Computed values

monoclinic Sr2CuWO6 in C2/m by DFT-r2SCAN -> lattice parameter a 10.05 Å, unit cell dimension b 5.445 Å, c-axis length 5.484 Å, calculated density 6.840 g/cm^3, mean nearest-neighbour (NN) spacing 2.040 Å, conventional-cell β 123.0 degrees
hexagonal CrCoGe in P63/mmc by DFT-PBEsol -> lattice parameter a 4.047 Å, c-axis length 5.001 Å, calculated density 8.597 g/cm^3, mean nearest-neighbour (NN) spacing 2.391 Å [experiment: a = 4.092, c = 5.145 Å (300 K, diffraction)]
monoclinic HfGeN2O in Cc, biaxially strained by -1.5% in the (001) plane by DFT-HSE06 -> lattice parameter a 10.02 Å, unit cell dimension b 6.076 Å, c-axis length 5.481 Å, calculated density 5.875 g/cm^3, mean nearest-neighbour (NN) spacing 1.810 Å, shortest O–neighbor distance in the first coordination shell 1.746 Å
orthorhombic In2GaP2As in Imm2 by DFT-r2SCAN -> lattice parameter a 4.099 Å, unit cell dimension b 4.116 Å, c-axis length 17.57 Å, calculated density 4.889 g/cm^3, mean nearest-neighbour (NN) spacing 2.490 Å
tetragonal Hf2Ti2BiSb in I4mm by DFT-r2SCAN -> lattice parameter a 3.987 Å, c-axis length 15.62 Å, calculated density 10.48 g/cm^3, mean nearest-neighbour (NN) spacing 2.862 Å
monoclinic GaI2 in Cm by r²SCAN+rVV10 (remark: doubtful: two programs disagree under rev-vdW-DF2) -> lattice parameter a 8.333 Å
alpha-PbO2-type SnO2 in Pbcn, -4.5% biaxial strain in the (100) plane by DFT-r2SCAN -> lattice parameter a 4.980 Å, unit cell dimension b 5.494 Å, c-axis length 5.012 Å, calculated density 7.300 g/cm^3, mean nearest-neighbour (NN) spacing 2.011 Å, shortest Sn–neighbor distance in the first coordination shell 2.011 Å [experiment: SnO2 (Pbcn): a = 4.714, b = 5.727, c = 5.214 Å (powder, X-ray diffraction, on the paper's own axes); unstrained SnO2 (P42/mnm): density 7 g/cm³ (288 to 298 K)]
NaLi2LaBi2 in P-3m1 by DFT-PBEsol -> lattice parameter a 4.791 Å, c-axis length 7.622 Å, calculated density 6.508 g/cm^3, mean nearest-neighbour (NN) spacing 2.967 Å
MnAl2Ge in Cmcm, no spin by DFT-PBEsol -> lattice parameter a 3.833 Å, unit cell dimension b 7.589 Å, c-axis length 7.872 Å, calculated density 5.265 g/cm^3, mean nearest-neighbour (NN) spacing 2.474 Å
trigonal Cs2La2SSe3 in P3m1 by DFT-PBEsol -> lattice parameter a 4.386 Å, c-axis length 16.29 Å, calculated density 4.970 g/cm^3, mean nearest-neighbour (NN) spacing 3.114 Å
monoclinic Zr2TiWSi4 in Pm by DFT-r2SCAN -> lattice parameter a 5.117 Å, unit cell dimension b 3.739 Å, c-axis length 6.663 Å, calculated density 6.863 g/cm^3, mean nearest-neighbour (NN) spacing 2.525 Å, conventional-cell β 92.08 degrees
B20 CrGe, +0.75% uniaxial deformation along [111] by DFT-PBEsol -> lattice parameter a 4.706 Å, calculated density 7.942 g/cm^3, mean nearest-neighbour (NN) spacing 2.382 Å, shortest Cr–neighbor distance in the first coordination shell 2.378 Å, d_max from Cr to its first coordination shell 2.906 Å, average lateral strain -0.189 % [experiment: unstrained CrGe (FeSi type, P213): a = 4.78 Å]
orthorhombic SnGe3Te4 in Pmmm, under an applied pressure of 2 GPa by DFT-r2SCAN -> lattice parameter a 4.237 Å, unit cell dimension b 6.011 Å, c-axis length 8.501 Å, calculated density 6.496 g/cm^3, mean nearest-neighbour (NN) spacing 2.968 Å, shortest Ge–neighbor distance in the first coordination shell 2.929 Å
orthorhombic BaAu2P4 in Fddd, under an applied pressure of 6 GPa by DFT-HSE06 -> lattice parameter a 6.473 Å, unit cell dimension b 8.589 Å, c-axis length 20.80 Å, calculated density 7.527 g/cm^3, mean nearest-neighbour (NN) spacing 2.375 Å, shortest P–neighbor distance in the first coordination shell 2.179 Å [experiment: BaAu2P4 (Fddd): a = 6.517, b = 8.867, c = 21.844 Å (293 K, diffraction, on the paper's own axes)]
orthorhombic La2Co4SiGeN2 in Amm2, FM ordering by DFT-PBEsol -> lattice parameter a 6.779 Å, unit cell dimension b 3.778 Å, c-axis length 10.78 Å, calculated density 7.723 g/cm^3, mean nearest-neighbour (NN) spacing 2.071 Å
rhombohedral PbMgSSe in R3m, under an applied pressure of 6 GPa by DFT-r2SCAN -> lattice parameter a 3.887 Å, c-axis length 79.14 Å, calculated density 6.593 g/cm^3, mean nearest-neighbour (NN) spacing 2.733 Å, shortest Pb–neighbor distance in the first coordination shell 2.858 Å, d_max from Pb to its first coordination shell 2.969 Å